DFT results

HSE06 predicts that Mn1 Ni1 O2 in Cmmm (under 4 GPa) (remark: doubtful) has a theoretical E<sub>gap</sub> of 1.13 eV.
HSE03+SOC gives Bi1 Na1 O6 Ti2 in R3 (fixed NaBiHf<sub>2</sub>O<sub>6</sub> cell) (remark: doubtful) a theoretical E<sub>gap</sub> of 3.76 eV. Measurements on unstrained Na0.5Bi0.5TiO3 (alloy, R3c) find an optical gap of 3.03 eV (ceramic, direct-gap Tauc extrapolation, UV-visible Tauc plot).
EAM (force field) gives Co4PtNi in P6/mmm (at 6 GPa) a V/N of 11.2 A^3/atom.
MACE-MPA-0 (machine-learned potential) gives In2 O2 Sn1 Ti5 in I4/mmm a ΔE<sub>f</sub> of -1.03 eV/atom.
OFR2 predicts that Y4NO3 in Pm-3m has a ΔE<sub>f</sub> of -2.74 eV/atom.
HISS gives Ag2SiS3 in Cmc21 a theoretical E<sub>gap</sub> of 2.88 eV.
PBEsol predicts that Ga2 In3 Sb3 Te3 in Pmm2 has a G<sub>H</sub> of 15.47 GPa, an E<sub>VRH</sub> of 39.22 GPa, a largest normal-mode wavenumber at the simulation cell's Brillouin-zone center of 210.4 cm-1, a formation energy referenced to the Pmm2 phases of Ga<sub>5</sub>Sb<sub>3</sub>Te<sub>3</sub> and In<sub>5</sub>Sb<sub>3</sub>Te<sub>3</sub> of 4.142 meV atom⁻¹, a ν<sub>VRH</sub> of 0.267 and a speed of sound (longitudinal, polycrystalline) of 2.954 km s⁻¹.
r2SCAN predicts that Cd2 Hg1 S2 Te1 in Imm2 has a ΔE<sub>f</sub> of -0.55 eV/atom.
revM06 gives K2SeS in P63mc a theoretical E<sub>gap</sub> of 3.82 eV.
WC predicts that Au2AgZn in P4/mmm has a bulk modulus B of 148 GPa.
HSE06 predicts that HgTe in P3221 (+1.2% shear strain between [11-20] and [0001]) has an avg. NN distance r<sub>NN</sub> of 2.696 Å, a distance from mercury to the closest atom in its first coordination shell of 2.692 Å and a maximum first-shell bond length around mercury of 2.703 Å.
r2SCAN+D3(BJ) predicts that Ba2BiNbO6 in C2/m has an electron effective mass m* of 0.53 m_0.
PET-OMat-S (machine-learned potential) gives zinc-blende GaN (under 12 GPa) (remark: without LO-TO splitting) a highest-frequency Γ mode without LO–TO splitting of 563 cm-1. Experimentally, GaN (F-43m) at ambient pressure has a highest zone-centre phonon of 552 cm⁻¹.
PBEsol gives Pb4 Pd1 Pt1 in P4/mmm a bulk modulus B of 81 GPa.
SG4 predicts that LuScZnIn in I4/mmm has a DOS within ~0.2 eV of E<sub>F</sub> of 0.699 states/eV per atom.
PBEsol predicts that Ba2SrSO6 in Fm-3m has a zero-frequency electronic refractive index (directional average) of 2.048 and a refractive index difference n<sub>e</sub> − n<sub>o</sub> of 0.000.